First-principles data

| crystal | symmetry | system | functional | remark | result | expt. |
|---|---|---|---|---|---|---|
| eta-TiNi$_{3}$ | P6$_{3}$/mmc | (0001) surface, thickness t = 14.6 Å | PBE | - | mean distance to the closest neighbouring atom 2.488 Å; film thickness measured between the outermost atomic centers 12.43 Å; minimum distance between any two atoms 2.443 Å | - |
| ZrSeTe | P3m1 | two-dimensional crystal, layer count 4 | LDA | doubtful | workfunction 5.17 eV | - |
| HfSi2N4 | Pm | Ga substituting for Si (site 4 of 4), 12.5% Ga | LDA | - | lattice parameter along the a axis 7.640 Å; unit-cell parameter b 3.060 Å; lattice constant c 7.831 Å; ⟨d$_{NN}$⟩ (dopant site, 4-fold coordination) 1.894 Å; per-atom volume change ΔV/V$_{0}$ 1.332 % | - |
| PbSnSeTe | R3m | (11$\bar{2}$0) surface, thickness t = 8.7 Å | r2SCAN | doubtful: it includes the strain energy of another functional's geometry | specific surface energy 0.23 J/m2 | - |
| ordered MoS$_{0.75}$Te$_{1.25}$ | P3m1 | - | rev-vdW-DF2 | - | lattice parameter along the a axis 3.393 Å; lattice constant c 26.68 Å | - |
| Sb2SSeTe | R3m | sheet, 1 layer | PBEsol+D3 | doubtful | ionization energy 5.30 eV | - |
| rock-salt KCl | Fm-3m | (001) surface, 15.6 Å film | PBE0@PBE | - | ionization energy 7.67 eV | KCl (Fm-3m): ionisation energy = 8.6 eV (slow-electron absorption) |
| MoSiC$_{2}$ | P3m1 | P$_\text{C}$ (site 6 of 6), dopant: P, 16.7% | PBEsol | - | density of states within about 0.4 eV of the Fermi energy 0.512 states/eV per atom | - |
| AgPAsI | Pmm2 | - | r2SCAN | - | density of states within about 0.2 eV of the Fermi energy 0.350 states/eV per atom; average v$_{F}$ 7.400 10⁵ m/s | - |
| In$_{6}$Se$_{5}$S | Cm | - | PBE+D3(BJ) | - | lowest optical phonon frequency at Γ (imaginary shown as negative) 38.65 cm-1 | - |
| In$_{3}$GaTe$_{2}$Se$_{2}$ | P3m1 | Pb$_\text{In}$ (next to 1 In and 3 Te), 1 in every 12 substituted | r2SCAN+D3(BJ) | doubtful: the moment doesn't fit the electron count, so bands are partly filled on this k-mesh | calculated HOMO-LUMO gap 0.000 eV | - |
| TiW | P2$_{1}$/m | (100) surface, thickness t = 8.2 Å | PBE | - | density of states within about 0.2 eV of the Fermi energy 1.261 states/eV per atom | - |
| HfTiSi4 | F222 | (110) surface, 8.4 Å film | PBEsol | - | mean distance to the closest neighbouring atom 2.534 Å; film thickness measured between the outermost atomic centers 7.546 Å; minimum distance between any two atoms 2.468 Å | - |
| Ga3Al2InSb6 | Cm | - | r2SCAN+rVV10 | doubtful: it includes the strain energy of another functional's geometry | formation energy referenced to the Cm phases of GaAlSb$_{2}$ and GaInSb$_{2}$ 7.029 meV/atom | - |
| orthorhombic PdS$_{2}$ | - | (010) surface, thickness t = 8.4 Å | r2SCAN+rVV10 | - | ionization energy 5.11 eV | - |
| Rb$_{2}$PdTe$_{2}$ | Immm | - | SevenNet-l3i5 (machine-learned potential) | - | cell volume per atom 36.4 Å^3/atom | - |
| Na$_{3}$AsSe$_{3}$ | P2$_{1}$3 | S$_\text{Se}$, 1 in every 12 substituted | PBEsol | - | calculated largest gap near E$_{F}$ 1.984 eV; calculated HOMO-LUMO gap 1.984 eV | - |
| PdNiGe | P4/nmm | - | RPBE | - | density of states within about 0.2 eV of the Fermi energy 0.180 states/eV per atom | - |
| Al$_{2}$Cu | Pmmm | - | MS2 | - | calculated band gap 0.00 eV | Al2Cu (Al2Cu type, I4/mcm): band gap = 0 eV (a metal, no gap) |
| MgSiO$_{3}$ | C2/m | - | SevenNet-0+D3(BJ) (machine-learned potential) | - | incompressibility 118 GPa | MgSiO3 (akimotoite): bulk modulus = 212 GPa (adiabatic) |
| V$_{2}$TaNbO$_{8}$ | Pmm2 | - | MACE-MPA-0 (machine-learned potential) | - | cell volume per atom 18.9 Å^3/atom | - |
| InAuS$_{3}$ | Cc | - | HSE06@PBE | - | calculated band gap 2.07 eV | - |
| MgCdS2 | P3m1 | - | PBE0@PBE | - | calculated band gap 3.55 eV | - |
| CoPt | - | (001) film, about 9 Å thick ({311} on the underlying cubic axes), with Pd for the outermost Pt | PBEsol | - | workfunction 4.88 eV | - |
| TiVGe2 | Imm2 | (100) surface, 8.0 Å film | PBE | doubtful: it includes the strain energy of another functional's geometry | specific surface energy 1.56 J/m2 | - |
| YOI | P4/nmm | two-dimensional crystal, layer count 2 | PBEsol | - | calculated band gap 3.41 eV | - |
| Ca$_{6}$AsNSb$_{2}$ | Fm$\bar{3}$m | - | WC | - | speed of sound (shear waves, polycrystal) 3.103 km s⁻¹; Debye temperature from elastic constants 342.4 K | - |
| B$_{2}$PN | Pmc2$_{1}$ | - | PBEsol | - | crystal density 3.223 g/cm³; mean distance to the closest neighbouring atom 1.690 Å; average distance between N and its 4 nearest neighbours 1.641 Å; average distance between P and its 4 nearest neighbours 1.923 Å | - |
| 4H-Cu | P6$_{3}$/mmc | - | RPBE | - | density of states within about 0.2 eV of the Fermi energy 0.307 states/eV per atom; average v$_{F}$ 9.776 10⁵ m/s | - |
| Al$_{6}$P$_{3}$As$_{2}$Sb | C2 | - | LAK | - | direction-averaged hole mass m$_{h}$ (harmonic mean) 0.326 m₀ | - |
| 2H-PbI$_{2}$ | - | Bi$_\text{Pb}$, -0.75% biaxial strain in the (0001) plane, 1/9 doping | PBE+D3(BJ) | - | lattice parameter along the a axis 4.524 Å; lattice constant c 6.980 Å; ⟨d$_{NN}$⟩ (dopant site, 6-fold coordination) 3.175 Å; per-atom volume change ΔV/V$_{0}$ -0.671 % | - |
| Hf2TiCN2 | P3m1 | neutral N vacancy (next to 6 Hf), 24-atom cell | PBEsol | - | density of states within about 0.4 eV of the Fermi energy 0.314 states/eV per atom | - |